compound & space group & method & r2SCAN gap with the coupling [eV] & experiment \\
\hline
TlBa2YO5 & Cmc21 & r2SCAN+SOC & 1.54 & - \\
Na2Cu2ThSe4 & C2/m & r2SCAN+SOC & 1.00 & - \\
RbAtBr$_{2}$ & R$\bar{3}$m & r2SCAN+SOC & 1.61 & - \\
C$_{14}$H$_{8}$ClCuN$_{4}$ & P2/c & r2SCAN+SOC & 0.45 & - \\
Sr$_{2}$AlHO$_{3}$ & I4mm & r2SCAN+SOC & 4.29 & - \\
Rb$_{4}$AuBr$_{3}$ & Cmmm & r2SCAN+SOC & 3.64 & - \\
potassium metaphosphate & P2$_{1}$/c & r2SCAN+SOC & 5.92 & - \\
C$_{16}$H$_{14}$O$_{4}$ & P$\bar{1}$ & r2SCAN+SOC & 2.07 & - \\
YCuOS & P21 & r2SCAN+SOC & 2.06 & - \\
Li$_{2}$MgPd$_{3}$O$_{8}$ & R$\bar{3}$m & r2SCAN+SOC & 1.44 & - \\
Y2AgP2O & C2/m & r2SCAN+SOC & 0.11 & - \\
C12H9Cl2N3O4 & P-1 & r2SCAN+SOC & 3.20 & - \\
PbSeCl & C2/m & r2SCAN+SOC & 1.07 & - \\
C$_{12}$H$_{10}$Li$_{2}$N$_{4}$O$_{10}$ & P2$_{1}$/m & r2SCAN+SOC & 2.75 & - \\
CaHCl$_{3}$ & P2$_{1}$/c & r2SCAN+SOC & 6.22 & - \\
SbSeCl & Pnma & r2SCAN+SOC & 1.66 & - \\
C$_{7}$H$_{2}$BrF$_{4}$NO & P$\bar{1}$ & r2SCAN+SOC & 2.92 & - \\
BaZnSbF7 & P21/c & r2SCAN+SOC & 4.91 & - \\
C11H8Cl4N3ORe & P-1 & r2SCAN+SOC & 1.22 & - \\
Na2CdTe2 & Ibam & r2SCAN+SOC & 1.81 & - \\
C20H16Br2 & P-1 & r2SCAN+SOC & 3.23 & - \\
YIn$_{4}$Br$_{7}$ & C2/m & r2SCAN+SOC & 2.22 & - \\
cesium dihydrogen phosphate & P2$_{1}$/c & r2SCAN+SOC & 5.97 & - \\
RbBiZnF$_{6}$ & P$\bar{3}$1c & r2SCAN+SOC & 4.39 & - \\
Rb$_{2}$CaCd$_{2}$O$_{4}$ & C2/m & r2SCAN+SOC & 1.65 & - \\
RbSb2 & C2/m & r2SCAN+SOC & 0.60 & - \\
Na$_{2}$Pb$_{3}$Br$_{8}$ & C2/m & r2SCAN+SOC & 2.83 & - \\
C26H32F2S2 & P-1 & r2SCAN+SOC & 2.41 & - \\
MgBr$_{2}$·2H$_{2}$O & C2/m & r2SCAN+SOC & 5.13 & - \\
Ag$_{3}$CuIn$_{4}$Te$_{8}$ & P$\bar{4}$ & r2SCAN+SOC & 0.34 & - \\
V(SO4)F3 & Pbcn & r2SCAN+SOC & 1.04 & - \\
silver mercury iodide & I$\bar{4}$ & r2SCAN+SOC & 1.34 & Ag2HgI4 (I-4): band gap = 2.45 eV (nanostructure, diffuse reflectance) \\